DFT results

At the r²SCAN level, Zr₃Al₃N (Fd3̄m) (spin-orbit: if heavy) shows a r2SCAN resistivity of a square wire of width 8 nm at 300 K, including any spin-orbit correction of 102.5 micro-ohm cm.
At the r²SCAN+rVV10 level, BaAu₂Ga₂ (I4/mmm) shows a cell volume per atom of 22.7 Å³/atom.
According to r²SCAN+rVV10, zircon-type ScPO4 (I41/amd) has a formation enthalpy of -3.23 eV per atom.
According to r²SCAN, Ag₂MgTe₂ (Fdd2) has a r2SCAN electronic dielectric constant of 8.24.
At the HSE level, ordered In₀.₂₅Ga₀.₇₅As (Pmn2₁) shows a κ_ph at 300 K along the most thermally conductive direction, from the BTE at the HSE06 level of 20.17 W m-1 K-1.
At the r²SCAN level, VIrGe (F4̄3m) shows a ρ of 10.72 g/cm3 and a formation energy with respect to competing phases of -114 meV/atom.
When BiSnSbO6 (cubic pyrochlore, Fd-3m) is measured, the band gap is 2.83 eV (powder, UV-vis diffuse reflectance). According to HSE, BiSnSbO₆ (P312) has a calculated bandgap energy of 3.45 eV.
According to r²SCAN+U, Rb₆Ni₅O₉(O₂) (P1̄) has a ρ of 3.68 g/cm3 and a formation energy with respect to competing phases of 51 meV/atom.